DFT results

formula, space group, method, result, lab value
orthorhombic CoAgRb2O4, Amm2, r²SCAN+U, electron density of states mass 2.0 m_e; effective density of conduction states at 300 K 7.2e+19 per cm³; distance to the next conduction band of its spin 0.64 eV; hole mass 49 m_e; hole density of states mass 26 m_e; effective density of valence states at 300 K 3.4e+21 per cm³, -
tetragonal HfKCs2OF5, I4mm, r²SCAN, quadrupole coupling size (K) 1.86 MHz; highest NQR line (K) 0.930 MHz; field gradient Vzz (Hf) -24.6 ×10²¹ V/m²; field gradient's asymmetry (Hf) 0.00; quadrupole coupling size (Hf) 2001 MHz; highest NQR line (Hf) 429 MHz, -
Cs2AtBr7, I4/mmm, HSE06, calculated band gap 2.25 eV, -
orthorhombic GaCu5La6, Cmmm, r²SCAN, absorption of a small sphere in water (400 to 700 nm) 21 μm²/μm³; absorption of a small sphere in water (700 to 1350 nm) 6.3 μm²/μm³, -
tetragonal Ga4CuPd, I4/mcm, r²SCAN, mean interband ε2 from 800 to 2500 nm 49, -
orthorhombic Ag2Sr5N, Fmmm, r²SCAN+rVV10, states at the Fermi level per eV per atom of its element (Sr 4d) 0.72; states at the Fermi level per eV per atom of its element (Ag 4d) 0.023; states at the Fermi level per eV per atom of its element (N 2p) 0.22, -
trigonal Sr7Ba2, P-3m1, r²SCAN, energy of formation -0.02 eV per atom, -
orthorhombic RuNiFeTa, Pmmm, r²SCAN, interband ε2 (3 eV) 25; interband ε2 (5 eV) 11, -
C2H9ClFeN3O3S, P-1, r²SCAN+rVV10, volume 10.6 Å³ per atom, "volume 11.19 Å³/atom (153 K, diffraction)"
C17H13BrO2Se, P-1, r²SCAN+rVV10, distance to the next valence band 0.01 eV, -
hexagonal SnAgPr, P63mc, r²SCAN, reflectance (450 nm) 45 %; reflectance (550 nm) 53 %; reflectance (633 nm) 56 %; reflectance (650 nm) 57 %, -
hexagonal Sn3CuTi5, P63/mcm, r²SCAN, mean Bader charge (Ti) 1.11 e; mean Bader charge (Cu) -1.00 e; mean Bader charge (Sn) -1.52 e, -
trigonal Pd3FeTl2S6, P-3m1, r²SCAN, mean electron mass 1.40 electron masses, -
monoclinic GaBaSbS4, P21/m, r²SCAN+rVV10 shifted to the HSE06 gap, refractive index at 589 nm (along c) 2.52; refractive index at 589 nm (along b) 2.55; refractive index at 589 nm (perpendicular to the bc plane) 2.57, -
monoclinic SrLiRbCl4, P21/m, r²SCAN+rVV10, distance to the next valence band 0.01 eV, -
trigonal PbCd2As2, P-3m1, HSE06, calculated band gap 0.19 eV, -